DFT results

Within PET-OMAD-S (machine-learned potential), Pb2MgS2Se (#139) is found to have a volume of 24.1 Å³ per atom.
Within PET-OMat-S (machine-learned potential), Ca2PCl (#166) is found to have a volume of 25.9 Å³ per atom.
Within PET-OMat-S (machine-learned potential), gallium nitride (GaN) (uniaxial strain ε = -1% along [0001]) is found to have a volume of 11.7 Å³ per atom. Experiment gives unstrained GaN (P63mc) a volume of 11.52 Å³/atom (diffraction).
Within PBEsol, kotulskite (PdTe) (P63/mmc) (+0.75% biaxial strain in the (0001) plane) is found to have a lattice parameter a of 4.190 Å, a lattice constant c of 5.573 Å, a volumetric mass density of 9.171 g/cc, a mean NN distance of 2.789 Å, a shortest Te–X distance (X in the first shell) of 2.792 Å and a maximum distance from Te to its first-shell neighbors of 2.792 Å. Measurements on unstrained PdTe (NiAs type, P63/mmc) find a = 4.152, c = 5.67 Å. Measurements on unstrained PdTe (kotulskite, nickeline type, P63/mmc) find a density of 9.18 g/cm³.
Within PBEsol, zincblende aluminum phosphide (at 6 GPa) is found to have a C44 of 60.37 GPa, a ν_VRH of 0.321, a polycrystalline P-wave velocity of 8.258 km/s, a vt (polycrystal) of 4.242 km/s and a θD^el of 528.0 K. Experiment gives AlP (F-43m) at ambient pressure a Debye temperature of 687 K (300 K).
O3-NaRhO2 (R-3m) (+2% biaxial strain in the (0001) plane) was studied in PBEsol on HSE06 bands + spin-orbit coupling, where its isotropically averaged electron mobility μe at room temperature equals 38.60 cm² V⁻¹ s⁻¹, its mean electron mobility in the plane of strain at room temperature equals 43.98 cm² V⁻¹ s⁻¹ and its μe,⊥(300 K) along the strain-plane normal equals 27.85 cm² V⁻¹ s⁻¹.
Within PBE+D3(BJ), BeO (Fm-3m) is found to have a formation energy per atom of -2.35 eV atom⁻¹. In experiments on BeO (P63mc), the formation enthalpy is -145 kcal/mol (298 K).
boron subphosphide (B6P) (#166) was studied in vdW-DF-C09, where its electron effective mass m* equals 0.38 m₀.
Within PET-OMAD-S (machine-learned potential), AgLiSb2 (#129) is found to have a formation energy per atom of -0.17 eV atom⁻¹.
Pb3YS4 (#221) was studied in PBEsol, where its vt (polycrystal) equals 1.746 km/s and its θD^el equals 201.1 K.
Mg3STe2 (#119) was studied in PBEsol, where its C33 equals 44.89 GPa, its C44 equals 17.61 GPa, its ν_VRH equals 0.362, its polycrystalline P-wave velocity equals 4.156 km/s, its vt (polycrystal) equals 1.931 km/s and its θD^el equals 210.1 K.
Within r²SCAN, NbTaC (#156) is found to have a C13 of 135.1 GPa, a C33 of 488.8 GPa, a C44 of 111.6 GPa, an orientationally averaged unscreened plasma frequency of 3.372 eV, an ab-plane unscreened plasma frequency of 3.243 eV and a Drude ħω_p (c-axis component) of 3.616 eV.
ordered Sc0.5Al0.5N (#156) was studied in PBEsol, where its volume equals 12.2 Å³ per atom.
Within PBEsol, double perovskite barium zinc tungstate (at 4 GPa) (remark: without LO-TO splitting) is found to have a top zone-centre optical mode of 834 cm⁻¹. In the lab, Ba2ZnWO6 (Fm-3m) at ambient pressure shows a highest zone-centre phonon of 822 cm⁻¹ (powder, Raman).
Within PBEsol, Au2Zr (#139) is found to have a C13 of 129.0 GPa, a C33 of 293.1 GPa, a C44 of 68.69 GPa, an orientationally averaged unscreened plasma frequency of 2.443 eV, an ab-plane unscreened plasma frequency of 2.603 eV and a Drude ħω_p (c-axis component) of 2.085 eV.
NiLaBN (#129) was studied in PBE, where its volume equals 13.1 Å³ per atom. When NiLaBN (P4/nmm) is measured, the volume is 13.29 Å³/atom (diffraction).
Within SevenNet-l3i5 (machine-learned potential), Au2NaSb (#225) is found to have a volume of 21.1 Å³ per atom.
InAuPdSb (#156) was studied in PET-OMAD-S (machine-learned potential), where its C44 equals 39.25 GPa, its ν_VRH equals 0.383, its polycrystalline P-wave velocity equals 3.510 km/s, its vt (polycrystal) equals 1.530 km/s and its θD^el equals 186.5 K.
Within PET-OMAD-S (machine-learned potential), CuIr (P4/mmm) is found to have a bulk elastic modulus of 234 GPa.
zinc-blende SiGe (F-43m) was studied in PET-OMAD-S (machine-learned potential), where its empirical Vickers hardness estimate equals 7.013 GPa, its polycrystalline P-wave velocity equals 5.926 km/s, its vt (polycrystal) equals 3.432 km/s and its θD^el equals 409.7 K.
tetragonal perovskite PTO was studied in SevenNet-l3i5+D3(BJ) (machine-learned potential), where its volume equals 12.9 Å³ per atom. Measurements on it find a volume of 12.62 Å³/atom (298 K, diffraction).
PtZrGe (#216) was studied in PBEsol, where its theoretical bandgap energy equals 1.25 eV.
Within PBEsol, InSc2N3 (#164) is found to have a lattice parameter a of 3.222 Å, a lattice constant c of 7.779 Å, a volumetric mass density of 5.860 g/cc and a mean NN distance of 2.250 Å.
CuAu-ordered In0.5Ga0.5P (under biaxial strain of +1% in the (001) plane) was studied in LDA, where its theoretical lowest direct bandgap equals 0.905 eV. As measured, unstrained In0.5Ga0.5P (alloy, F-43m) has a band gap of 1.9 eV (298 K, direct, random alloy (disordered Ga/In)).
Within PET-OMAD-S (machine-learned potential), PdRuHfSi2 (#119) is found to have a C44 of 92.54 GPa, a ν_VRH of 0.289, a polycrystalline P-wave velocity of 5.655 km/s, a vt (polycrystal) of 3.082 km/s and a θD^el of 413.8 K.
ordered Cd0.5Hg0.5S (#115) was studied in PBEsol, where its Hill-averaged shear modulus GH equals 16.62 GPa, its VRH-averaged elastic modulus E equals 45.71 GPa, its C11 equals 89.68 GPa, its C12 equals 38.88 GPa and its C13 equals 54.80 GPa.
Within PBE+D2, magnesium antimonide (Mg3Sb2) (#164) is found to have a theoretical bandgap energy of 0.20 eV. In the lab, it shows a band gap of 0.82 eV (α, 298 K).
Cr3Si-type trimolybdenum silicide was studied in PBEsol, where its volumetric mass density equals 9.131 g/cc, its mean NN distance equals 2.503 Å, its lattice parameter a equals 4.862 Å and its mean Mo-site bond distance (CN = 14) equals 2.825 Å. Measurements on Mo3Si (Pm-3n) find a density of 8.9 g/cm³ (A15) and a = 4.89 Å.
B8PN7 (#156) was studied in LDA (remark: doubtful: it includes the strain energy of another functional's geometry), where its mixing energy relative to BN and BP in the P63mc structure equals 290.4 meV atom⁻¹.
Within MACE-MPA-0 (machine-learned potential), NbAlCN (#156) is found to have a volume of 12.8 Å³ per atom.
Within RPBE, silver subfluoride (Ag2F) (P-3m1) (+2% uniaxial strain along [1-100]) is found to have an electronic density of states near the Fermi level (within about 0.2 eV) of 0.133 states/eV per atom, an orientationally averaged unscreened plasma frequency of 4.388 eV, a product of resistivity and electron mean free path, averaged over directions of 25.11 10⁻¹⁶ Ω m², an E(ε) − E(0) of 0.689 meV atom⁻¹ and a stress along the uniaxial loading direction (positive for tension) of 0.755 GPa.
TiRu2Al (P4/mmm) was studied in PET-OMat-S (machine-learned potential), where its formation energy per atom equals -0.74 eV atom⁻¹.